At the PET-OMAD, harmonic, on a structure that the potential relaxed and DFT didn't level, rock-salt NaCl (Fm-3m) (remark: without LO-TO splitting) shows a highest-frequency Γ mode without LO–TO splitting of 167 cm⁻¹. In experiments on NaCl (Fm-3m), the highest zone-centre phonon is 164 cm⁻¹ (film, far-infrared transmission).